Simulation summary

Crystal; Symmetry; Case; experiment; Theory; Remark; Calculated band gap [eV]
Lu2O3 (lutetium(III) oxide); P6/mmm; -; Lu2O3 (Ia-3): band gap = 5.5 eV; GW (G0W0 from PBE); doubtful; 2.06
cubic zirconium oxide; Fm-3m; pressure: 1.5 GPa; ZrO2 (cubic fluorite, Fm-3m) at ambient pressure: band gap = 5.8 eV (indirect); RPBE; -; 3.33
ordered Ga0.75Al0.25P0.5As0.5; Pm; under biaxial strain of +1.6% in the (001) plane, other dimensions fixed; -; PBE+D3; -; 0.94
ordered Sn0.5Ge0.5O; P4/nmm; +1.5% biaxial strain parallel to (001); -; HSE06@PBE; -; 1.73
BiInSb2Te6; R3m; -; -; vdW-DF-cx; -; 0.00
Janus SnSSe; -; -; SnSSe (alloy, P-3m1): band gap = 1.59 eV (nanostructure, diffuse reflectance); GW (G0W0 from PBE); -; 1.39
Sr2HfSnO6; Fm-3m; -; -; optB88-vdW; -; 3.83
Hf2ZrSiO8; P2; at the lattice parameters of Hf2ZrTiO8; -; DFT-PBE; -; 3.63
GeSe; -; sheet; -; PBE+SOC; -; 0.85
ordered Zr0.5Ti0.5SnS4; -; ultrathin sheet, in-plane strain: +4%, biaxial; -; optB88-vdW; -; 0.26
ordered Sn0.25Si0.25Ge0.5; P-4m2; +2% biaxial strain parallel to (001); -; RPBE; -; 0.00
CaZnGeSb2; P-6m2; at the lattice parameters of CaZnGeAs2; -; LAK; -; 0.00
β-caesium lead iodide; -; -1.5% biaxial strain parallel to (001); -; vdW-DF2; -; 1.60
SrAl2ZrO6; P4/mmm; -; -; DFT-PBEsol; -; 1.74
NbTaW2Mo4; R-3m; -; -; DFT-PBEsol; -; 0.00
ordered Zr0.25Ti0.75O2; C2/m; pressure: 6 GPa; -; r2SCANh; -; 3.26